[PBE] tetragonal Sr2HfRuO6 [I4/m], shear strain of +3.38% between the [110] and [001] directions: net magnetic moment μ = 0.20 μ_B/atom
[PBE] NiAs-type MnSe [P63/mmc], +1% uniaxial strain along [1-100]: mean atomic volume = 19.3 Å³ per atom; vs measured: unstrained MnSe (P63mc): volume = 24.70 Å³/atom (diffraction)